intermetallic TiBe2Zn (R-3m, #166) by PBEsol -> net magnetization 0.15 μB/atom
chromium sulfide chloride (P-31m, #162) by r²SCAN+rVV10 -> theoretical band-gap energy 1.13 eV
NHS2F6 (Imm2) by rev-vdW-DF2 -> D_calc 2.06 g/cm3, E_compound − E_competing phases 128 meV per atom
Tl2Pb2Te3 (I213) by r²SCAN+rVV10 -> volume 33.6 Å³ per atom
Eu2CoO4 (I4/mmm) by r²SCAN+rVV10 -> G 103 GPa, Young's modulus E 259 GPa
intermetallic TaNbWOs (Pnma, #62) by PBE -> enthalpy of formation -0.23 eV/atom
Ge2VO6 (P4_2/mnm, #136) by r²SCAN+U -> D_calc 5.69 g/cm3, E_compound − E_competing phases -6 meV per atom
SiTeS (P2_1/c, #14) by r²SCAN+D4 -> theoretical band-gap energy 2.21 eV
La2Sb2AsTe (P4/nmm, #129) by r²SCAN+rVV10 -> D_calc 6.82 g/cm3, E_compound − E_competing phases 108 meV per atom, cohesive energy of the solid 4.52 eV/atom, density of states at the Fermi level 0.64 per eV per atom
iron(II,III) oxide (Imma, #74) by r²SCAN+U+rVV10 -> maximum on-site magnetic moment 3.95 Bohr magnetons, magnetization 0.62 T, energy by which FM order is favored over the best competing order -197 meV per magnetic atom [experiment: Fe3O4 (Fd-3m): ordered moment 3.7 μB (powder, for Fe, 298 K, B (octahedral) site, room temperature uncertain), saturation magnetisation 0.603 T (bulk value)]
Fe2O3 (P-31c) by r²SCAN+U -> volume 10.2 Å³ per atom [experiment: Fe2O3 (R-3c): volume 10.06 Å³/atom (diffraction)]
Mo4As2Se11 (P3, #143) by r²SCAN+D4 -> enthalpy of formation -0.54 eV/atom
cesium lutetium oxide CsLuO2 (P6_3/mmc, #194) by PBE -> volume 18.1 Å³ per atom
lutetium hafnium tantalum oxide LuHf2TaO8 (Cmc2_1, #36) by HSE06, on the structure from r²SCAN, of the electrons alone, at long wavelengths -> index of refraction calculated with HSE06 2.070, Δn (HSE06) 0.084
CaFeO(PO4) (C2/c, #15) by HSE06 -> theoretical band-gap energy 3.42 eV
BaVS3 (P63/mmc) by r2SCAN -> volume 22.0 Å³ per atom [experiment: BaVS3 (Cmcm): volume 21.73 Å³/atom (diffraction)]